[r²SCAN] K2Sn3O7 in Pnma, #62: magnetization M = 0.00 Bohr magnetons per atom
[r2SCAN+U] K6Co2O5 in P4_2/mnm, #136: mass density = 2.81 g/cm^3, E_hull (compound itself excluded from the hull) = -9 meV/atom
[AMSET without the carriers' screening of phonons (r2SCAN's bands fitted to HSE06's, with spin-orbit coupling)] MgHg3S4 in I-42m, temperature: 900, bands: hse06, carriers: electrons, doping: 19: electron mobility at 900 K (AMSET) = 44 cm²/Vs, μe (AMSET, 900 K, second-best axis) = 43 cm²/Vs, POP share of the total electron scattering rate at 900 K (pure crystal) = 96 %, polar optical phonon scattering rate of electrons in the pure crystal at 900 K = 216.6 per ps, electron drift mobility μ computed using AMSET at a carrier density of 10¹⁹ cm⁻³ and 900 K = 39 cm²/Vs, electrical conductivity σ calculated with AMSET for 10¹⁹ cm⁻³ electron doping at 900 K = 63 S/cm
[r2SCAN+rVV10] PrB3O6 in C2/c: lattice thermal conductivity along the most conductive direction at room temperature (BTE, r2SCAN) = 11.03 W/(m K)
[r²SCAN] La4Cu3Sb8 in I-42m, (101) surface: workfunction = 3.70 eV
[G₀W₀@r2SCAN] LaPtSi2 in Cmcm: G0W0 quasiparticle lifetime of electrons 2 eV above the Fermi level = 18.7 fs, single-shot GW inelastic MFP of excited electrons at 2 eV = 4.3 nm, single-shot GW inelastic MFP of excited electrons at 5 eV = 0.9 nm, τh at 2 eV (G₀W₀) = 7.0 fs, G0W0 hole inelastic mean free path at 2 eV = 2.43 nm
[HSE06] NbBO4 in I41/amd: theoretical smallest valence-to-conduction band separation at the same k-point = 4.27 eV, theoretical band-gap energy (incl. SOC) = 4.24 eV
[r²SCAN] YTiO3F in C2/m, (100) surface: surface energy per unit area = 0.70 J m-2
[r2SCAN, with independent particles] YIrGe2 in Immm, #71: film extinction coefficient at 193 nm = 2.29, film refractive index at 193 nm = 1.92, thickness giving an optical density (OD) of 3 at a wavelength of 193 nm = 46 nm
[r²SCAN] Ca5Hg3 in I4/mcm, #140: formation enthalpy = -0.48 eV/atom [expt.: formation enthalpy = -360 kJ/mol (298 K, Knudsen effusion mass spectrometry)]
[r²SCAN] Ta2Al4C5 in R-3m, #166: minimum plasma frequency over polarization directions = 0.97 eV, ratio of the second-largest to the largest principal plasma energy = 1, flat-surface solar absorptance = 59 %, visible light transmittance of a film 10 nm thick = 46 %, plasmonic figure of merit −ε′/ε″ at 633 nm = 0.00, R at 633 nm = 29 %
[r2SCAN+rVV10 with the gap of HSE06, with independent particles] BaCaPb in Pnma, #62: largest principal refractive index in the long-wavelength limit = 3.99, single-oscillator energy E0 = 1.5 eV
[r2SCAN+rVV10] In4SnTe7 in Pmn2_1, #31, (100) slab: VBM depth below vacuum = 5.30 eV
[r2SCAN+rVV10] Ca3Mg4Sn4 in Immm, #71: mass density = 3.99 g/cm^3, E_hull (compound itself excluded from the hull) = 11 meV/atom, cohesion energy = 3.10 eV/atom, DOS(EF) = 0.14 per eV per atom
[r2SCAN+rVV10] Pt2Ge3 in Pnma: spin polarization of the current (negative for minority spin) = 0.00 %, rms electron velocity at the Fermi level = 6.98 10⁵ m/s, ωp,min over all directions = 1.97 eV, ρλ figure of merit = 24.1 10⁻¹⁶ Ω m², product of bulk resistivity and mean free path along the most favourable axis = 14.4 10⁻¹⁶ Ω m², ρ0λ along the worst transport axis = 76.4 10⁻¹⁶ Ω m²
[GGA-PBEsol] CaBi2 in Cmcm, #63: volume = 29.8 Å³/atom [expt.: volume = 30.82 Å³/atom (diffraction)]